According to r²SCAN, GdHSe [P-6m2] has a V/N of 17 A^3/atom.
According to HSE, the bismuth osmium oxide BiOsO<sub>4</sub> [C2/c] has a V/N of 13 A^3/atom.
According to r²SCAN, Ti2Al2RbCsO8 [P-4] has a V/N of 19 A^3/atom.
At the r²SCAN level, the lutetium magnesium aluminum selenide LuMg<sub>2</sub>AlSe<sub>5</sub> [P-3m1] shows a V/N of 24 A^3/atom.
At the r2SCAN0 level, the beryllium chloride BeCl<sub>2</sub> [I-43m] shows a V/N of 73 A^3/atom. Experiment gives BeCl2 (Ibam) a volume of 22.58 Å³/atom (diffraction).
At the r²SCAN level, the strontium copper nitride SrCuN [Pnma] shows a V/N of 18 A^3/atom. Experimentally, it has a volume of 17.92 Å³/atom (diffraction).
At the r²SCAN level, CsPtSn<sub>4</sub> intermetallic [I4/mcm] shows a V/N of 33 A^3/atom.
According to r²SCAN, the barium europium palladium oxide BaEu<sub>2</sub>PdO<sub>5</sub> [P4/mbm] has a V/N of 15 A^3/atom. Experiment gives it a volume of 14.40 Å³/atom (diffraction).
At the HSE level, the barium gallium nitride Ba<sub>3</sub>Ga<sub>2</sub>N<sub>4</sub> [Pnna] shows a V/N of 18 A^3/atom. Experiment gives it a volume of 18.23 Å³/atom (diffraction).
At the GGA-PBE level, Au<sub>3</sub>Zn<sub>4</sub> intermetallic [I-43d] shows a V/N of 17 A^3/atom.
At the r2SCAN+rVV10 level, the potassium barium arsenide KBaAs [P6<sub>3</sub>/mmc] shows a V/N of 33 A^3/atom.
According to r²SCAN, TlTaSe2 [P-6m2] has a V/N of 25 A^3/atom.
According to r²SCAN, LaRhZn<sub>2</sub> intermetallic [Pnma] has a V/N of 20 A^3/atom.
According to GGA-PBE, RbAu intermetallic [Pm-3m] has a V/N of 37 A^3/atom. Experiment gives it a volume of 34.41 Å³/atom (293 K, diffraction).
At the r²SCAN level, the lanthanum copper rhodium oxide LaCu<sub>3</sub>Rh<sub>4</sub>O<sub>12</sub> [Im-3] shows a V/N of 10 A^3/atom.
According to r2SCAN+rVV10, the potassium chromium telluride K<sub>3</sub>CrTe<sub>2</sub> [Ibam] has a V/N of 35 A^3/atom.